## cubic SrPo in Fm3̄m
r2SCAN results
net spin moment: 0.0 Bohr magnetons per atom

## cubic Sc₂ZrAg in Fm3̄m
r2SCAN results
shear modulus of elasticity: 36 GPa
modulus of elasticity: 92 GPa

## La3GeTe2 in Immm
r2SCAN+rVV10 results
elongation of the Wulff polyhedron: 1.1
Wulff shape flatness: 1.046
surface area fraction of the dominant form on the equilibrium crystal shape: 48 %
average surface energy of the equilibrium crystal shape: 0.69 J m⁻²
energy of formation for a particle 5 nanometres in size: -1.441 eV atom⁻¹
particle sphericity from the Wulff construction: 0.83

## monoclinic CuSi₂P₃(111̄) in Cc
r2SCAN+rVV10 results
remark: may be polar
surface energy per unit area: 1.2 J m⁻²

## tetragonal Mg₄Hg in I4/m
r2SCAN results
bulk elastic modulus: 45 GPa

## hexagonal CaAs₂O₆ in P6₃/mcm
r2SCAN results
calculated density: 4.57 g/cm^3
crystal binding energy relative to isolated atoms: 4.69 eV atom⁻¹

## cubic TiW(110) in Fd3̄m
r2SCAN results
electron work function: 4.5 eV

## orthorhombic Mg₂Pd₄CdTl in Pbam
r2SCAN results
formation energy: -0.5 eV atom⁻¹

## orthorhombic Sc₂Au(010) in Pnma
PBEsol results
electron work function: 3.7 eV

## cubic BaSnO₃ in Pm3̄m
QSGW results
calculated energy band gap: 4.3 eV
experiment: band gap 3.2 eV (perovskite)

## Ba3La8PdF32 in P1
PBE0 results
formation energy: -4.1 eV atom⁻¹

## orthorhombic Nb₄AlC₂(130) in Cmcm
r2SCAN results
r²SCAN ΔE_ads(O): -2.442 eV

## monoclinic Cu₂GeTe₂S in Cc
r2SCAN+rVV10 results
net spin moment: 0.0 Bohr magnetons per atom

## monoclinic La₅Te₅S₂(203̄) in C2/m
r2SCAN+rVV10 results
electron work function: 4.0 eV

## orthorhombic TmRuP(101) in Pnma
r2SCAN results
remark: on (101), next to P, Ru and Tm
E_ads(dissociated N₂, adjacent fragments, r2SCAN): -0.29 eV

## Mn2As in P4/nmm
r2SCAN results
formation energy: -0.4 eV atom⁻¹

## tetragonal YZrMn₄Ge₄(103) in P4/mmm
r2SCAN results
electron work function: 4.0 eV

## rhombohedral ZnAl₄As₄Se in R3m
r2SCAN+rVV10 results
Wulff shape flatness: 1

## orthorhombic Lu₄TiN₅ in Immm
r2SCAN results
shear modulus of elasticity: 161 GPa
modulus of elasticity: 381 GPa

## cubic Be₃N₂
r2SCAN+rVV10 results
mean atomic volume: 7 Å³ per atom
experiment: volume 6.75 Å³/atom (diffraction)

## triclinic Ca₄Sn₄O₁₁ in P1, neutral O-site vacancy, O-rich
r2SCAN results
energy of formation: 3.4 eV

## InAl4Sb5 in Imm2
r2SCAN results
calculated density: 4.52 g/cm^3
energy relative to competing phases: 4 meV atom⁻¹
crystal binding energy relative to isolated atoms: 3.21 eV atom⁻¹

## beta-Li₃PO₄
HSE06 results
mean atomic volume: 10 Å³ per atom
experiment: volume 9.72 Å³/atom (diffraction)

## monoclinic P₄O₃S₆(111) in P2₁/m
r2SCAN+rVV10 results
surface energy per unit area: 0.1 J m⁻²